Computed values

* cubic TaFeCo4 (No. 216), neutral iron on the cobalt site, 24-atom host supercell: HSE06 density of states N(E) averaged over approximately EF ± 0.4 eV 0.388 states/eV per atom, DOS spin polarization near EF -14.30 %, total spin moment ms of the cell 37.85 μ_B, largest on-site spin moment 3.259 μ_B
* orthorhombic Co3NiSi2 (No. 31), iron on the cobalt site (site 2 of 3), site fraction 1/12: HISS (remark: doubtful: the cells may be in different spin or electronic states, so their differences needn't come from the stated change) density of states N(E) averaged over approximately EF ± 0.4 eV 0.190 states/eV per atom, DOS spin polarization near EF 11.43 %, total spin moment ms of the cell 16.7 μ_B, largest on-site spin moment 2.985 μ_B
* tetragonal MgAg6Al (No. 123): LDA density of states N(E) averaged over approximately EF ± 0.4 eV 0.280 states/eV per atom
* orthorhombic Ti3CN2 (No. 63): rVV10 density of states N(E) averaged over approximately EF ± 0.4 eV 0.365 states/eV per atom
* cubic YbCu4Cd (No. 216), neutral cadmium-site vacancy, 24-atom host supercell: HSE06 (remark: doubtful) density of states N(E) averaged over approximately EF ± 0.4 eV 0.351 states/eV per atom
* Ti2Mo5 (R-3m), V substituting for Mo (site 2 of 3), 1 in 20: HSE06 density of states N(E) averaged over approximately EF ± 0.4 eV 0.705 states/eV per atom
* triclinic SrAu11Cu (No. 2): LDA (remark: doubtful) density of states N(E) averaged over approximately EF ± 0.4 eV 0.250 states/eV per atom
* V4C3Si (P63/mmc), Ta substituting for V (6-fold site), 4.17% Ta: HSE06 density of states N(E) averaged over approximately EF ± 0.4 eV 0.450 states/eV per atom
* tetragonal Mg12Sc (No. 139): r²SCAN density of states N(E) averaged over approximately EF ± 0.4 eV 0.439 states/eV per atom
* orthorhombic Mn3FeNi12 (No. 65), neutral nickel-site vacancy (site 4 of 5), 32-atom host supercell: r2SCAN+rVV10 density of states N(E) averaged over approximately EF ± 0.4 eV 0.613 states/eV per atom, DOS spin polarization near EF -38.34 %, total spin moment ms of the cell 43.44 μ_B, largest on-site spin moment 3.687 μ_B
* orthorhombic Au6Cu5 (No. 71), zinc on the gold site (next to 5 Au and 6 Cu), site fraction 1/18: r2SCAN+SOC density of states N(E) averaged over approximately EF ± 0.4 eV 0.286 states/eV per atom
* monoclinic Hf3Rh2NiInAl2 (No. 8), neutral aluminum-site vacancy, 27-atom host supercell: PBEsol density of states N(E) averaged over approximately EF ± 0.4 eV 0.540 states/eV per atom
* YNi2SiP (I4mm), neutral Si-on-Ni antisite, 25-atom cell: v2-sregTM density of states N(E) averaged over approximately EF ± 0.4 eV 0.357 states/eV per atom
* hexagonal Pt2B (No. 194), titanium on the platinum site, site fraction 1/16: HSE06 density of states N(E) averaged over approximately EF ± 0.4 eV 0.339 states/eV per atom
* tetragonal La2IrPt3Ga4 (No. 115): r2SCAN+rVV10 density of states N(E) averaged over approximately EF ± 0.4 eV 0.530 states/eV per atom
* L10 NiFe (No. 123): rMS-RPBEl density of states N(E) averaged over approximately EF ± 0.4 eV 0.641 states/eV per atom, DOS spin polarization near EF -49.43 %, largest on-site spin moment 2.774 μ_B; vs experiment: Fe0.5Ni0.5 (alloy, Fm-3m): ordered moment 2.54 μB (single crystal, for Fe, 300 K, disordered, neutron scattering)
* monoclinic CaSc4Se5 (No. 12), hafnium on the scandium site (site 1 of 2), site fraction 1/12: r²SCAN density of states N(E) averaged over approximately EF ± 0.4 eV 0.466 states/eV per atom
* cubic Mo3Zn (No. 223): r²SCAN density of states N(E) averaged over approximately EF ± 0.4 eV 0.668 states/eV per atom
* Sc4CSe3 (Cmmm), Y substituting for Sc (12-fold site), 1 in 16: r²SCAN density of states N(E) averaged over approximately EF ± 0.4 eV 0.346 states/eV per atom
* monoclinic Li7Mg5Ni4Ag2 (No. 8): r²SCAN density of states N(E) averaged over approximately EF ± 0.4 eV 0.397 states/eV per atom, ΔH_mix relative to Mg6Ni2Ag (P-3m1) and Li6Ni2Ag (P-3m1) -16.93 meV per atom
* trigonal Sc3Pd2NiSn3 (No. 157): HSEsol density of states N(E) averaged over approximately EF ± 0.4 eV 0.249 states/eV per atom
* hexagonal BaFeO3, cobalt on the iron site (site 2 of 2), site fraction 1/6: HSE06 density of states N(E) averaged over approximately EF ± 0.4 eV 0.009 states/eV per atom, total spin moment ms of the cell 19 μ_B, largest on-site spin moment 4.050 μ_B
* tetragonal ZnV2O4 (No. 141): optB86b-vdW density of states N(E) averaged over approximately EF ± 0.4 eV 0.601 states/eV per atom, largest on-site spin moment 1.536 μ_B; vs experiment: ordered moment 0.65 μB (for V, 1.8 K, neutron powder diffraction)
* Mg2Cu3Ge (R-3m), Si substituting for Ge, 1 in 4: vdW-DF-cx density of states N(E) averaged over approximately EF ± 0.4 eV 0.256 states/eV per atom